Simulation summary

BN (P-6m2), nanosheet, 2 monolayers / PBE0@PBE / computed direct gap Eg,dir 6.659 eV [observed: BN (hexagonal (layered), P63/mmc): smallest direct gap = 6.42 eV (film, 300 K, photocurrent excitation spectroscopy)]
(010)-oriented AlGa2N3 surface (Imm2), 19.1 Å thick layer / DFT-PBE / computed direct gap Eg,dir 2.090 eV [observed: AlGa2N3 (alloy, P63mc): band gap = 4.09 eV (film, photoluminescence peak)]
low cristobalite (O2Si) / LAK / computed direct gap Eg,dir 5.803 eV [observed: O2Si (P42/mnm): optical gap = 8.75 eV (single crystal, 290 K, optical absorption threshold)]
(010)-oriented AlGaSb2 surface (Pmc21), 15.0 Å thick layer / HSE06@PBE / computed direct gap Eg,dir 1.279 eV
(11-20)-oriented WZ InP surface, 6.2 Å thick layer / DFT-PBEsol / computed direct gap Eg,dir 1.530 eV [observed: InP (P63mc): band gap = 1.42 eV (nanostructure, 300 K, photoluminescence)]
(110)-oriented cubic F2Sr surface (Fm-3m), 16.3 Å thick layer / DFT-r2SCAN / computed direct gap Eg,dir 6.334 eV
HSi3, nanosheet, Br substituted for the outermost H atoms / DFT-HSE06 / computed direct gap Eg,dir 2.221 eV
(001)-oriented cristobalite-type GeO2 surface (P41212), 7.2 Å thick layer / HSE06@PBE / computed direct gap Eg,dir 4.088 eV [observed: bulk GeO2 (rutile, P42/mnm): band gap = 4.6 eV (single crystal, spectroscopic ellipsometry)]